Nb3Ru4Pt in I4/mmm was studied in PBEsol, where its lowest optical phonon at the zone centre (negative if imaginary) equals -64.71 cm⁻¹.
CoPtAl6 in R3m was studied in PBEsol, where its volume equals 15.0 Å³ per atom.
Within LDA, tetragonal FeBi<sub>2</sub> in #140 (spiral magnetic structure, 90° turn angle) is found to have a computed band gap of 0.00 eV.
In experiments on unstrained Pd2In3 (D5_13, P-3m1), a = 4.52, c = 5.49 Å. Within r2SCAN, trigonal Pd<sub>2</sub>In<sub>3</sub> in #164 (under biaxial strain of -2.4% in the (0001) plane) is found to have a lattice constant a of 4.451 Å, a lattice constant c of 5.666 Å, a density of 9.520 g/cm³, a mean distance to the nearest neighbour of 2.740 Å, a shortest distance from Pd to its first shell of neighbours of 2.714 Å and a longest distance from Pd to its first shell of neighbours of 3.106 Å.
Within HSE06, orthorhombic ordered Cs<sub>0.5</sub>Rb<sub>0.5</sub>NaSe<sub>0.5</sub>S<sub>0.5</sub> in #25 is found to have a density of 3.353 g/cm³ and a mean distance to the nearest neighbour of 3.097 Å.
As measured, InAgO2 (R-3m) has a volume of 14.63 Å³/atom (diffraction). Within r2SCAN, 2H-InAgO2 in P63/mmc is found to have a volume of 14.8 Å³ per atom.
rhombohedral Ga<sub>2</sub>B<sub>2</sub>P<sub>3</sub>Sb in #160 (under biaxial strain of +1.5% in the (0001) plane) was studied in TASK, where its hole mass (harmonic mean over directions) equals 0.213 m_e.
tetragonal CdNbPt<sub>2</sub> in #123 was studied in SCAN+rVV10, where its volume equals 16.2 Å³ per atom.
CuSnBi in I4mm was studied in r2SCAN+SOC (remark: doubtful), where its mean Fermi velocity equals 9.029 10⁵ m/s.
cubic HfPt<sub>7</sub> in #225 was studied in r2SCAN, where its energy of formation equals -0.55 eV per atom.
trigonal SrCa<sub>2</sub>As<sub>2</sub> in #164 was studied in r2SCAN, where its energy of formation equals -1.41 eV per atom.
In the lab, C29H23OP (Cc) at ambient pressure shows a volume of 10.57 Å³/atom (273 K, diffraction). Within PET-OMAD-S+D3(BJ) (machine-learned potential), monoclinic C<sub>29</sub>H<sub>23</sub>OP in #9 (under an applied pressure of 1 GPa) is found to have a volume of 9.0 Å³ per atom.
InAl5N5Sb in P3m1 was studied in rSCAN (remark: doubtful: it includes the strain energy of another functional's geometry), where its energy of formation equals -1.30 eV per atom.
Within MVS, trigonal PbCa<sub>2</sub>CuSi<sub>2</sub>O<sub>8</sub> in #164 is found to have a computed band gap of 0.00 eV.
Within r2SCAN+D3(BJ), triclinic C<sub>4</sub>Br<sub>4</sub>S<sub>3</sub> in #2 (under an applied pressure of 3 GPa) is found to have a volume of 19.6 Å³ per atom.
tetragonal CaNiN in #123 (+1.6% [001] uniaxial strain) was studied in r2SCAN, where its lattice constant a equals 3.557 Å, its lattice constant c equals 3.569 Å, its density equals 4.148 g/cm³, its mean distance to the nearest neighbour equals 2.028 Å, its shortest distance from Ca to its first shell of neighbours equals 2.515 Å and its longest distance from Ca to its first shell of neighbours equals 2.515 Å.